{"compound": "SnGe5N8", "space_group": "I-4", "method": "PBEsol", "remark": "doubtful", "hole conductivity effective mass (directional harmonic mean) [m0]": 1.544}
{"compound": "TiZrN2", "space_group": "P4/mmm", "system": "at 8 GPa", "method": "PBEsol", "mean density of states in a window of roughly ±0.2 eV centred on EF [states/eV per atom]": 0.386, "average Fermi velocity [10⁵ m/s]": 7.789}
{"compound": "BiTlCs2Br6", "space_group": "Fm-3m", "system": "-2.4% biaxial strain parallel to (001)", "method": "revPBE", "average electron effective mass [m0]": 0.25}
{"compound": "VLiF4", "space_group": "I4_1md", "method": "r2SCAN", "magnetic moment [μB/atom]": 0.33}
{"compound": "NiCo4Ge10", "space_group": "I4/mmm", "method": "SevenNet-l3i5 (machine-learned potential)", "elastic constant C44 [GPa]": 24.66, "VRH Poisson's ratio": 0.414, "polycrystalline longitudinal sound velocity [km s⁻¹]": 4.354, "vt (polycrystal) [km s⁻¹]": 1.667, "Debye temperature from elastic wave velocities [K]": 229.1}
{"compound": "MgGeSSe", "space_group": "R3m", "method": "PBEsol", "hole conductivity effective mass (directional harmonic mean) [m0]": 0.969}
{"compound": "6H-SiC", "system": "initial structure: P63mc, variant 2", "measured": "volume = 10.36 Å³/atom (6-layer polytype, diffraction)", "method": "r2SCAN+D3(BJ)", "volume per atom [Å3/atom]": 10.2}
{"compound": "α-CsCl", "space_group": "Pm-3m", "system": "+0.5% biaxial strain parallel to (001)", "measured": "unstrained CsCl (Pm-3m): volume = 35.04 Å³/atom (diffraction)", "method": "PET-OMat-S (machine-learned potential)", "volume per atom [Å3/atom]": 37.6}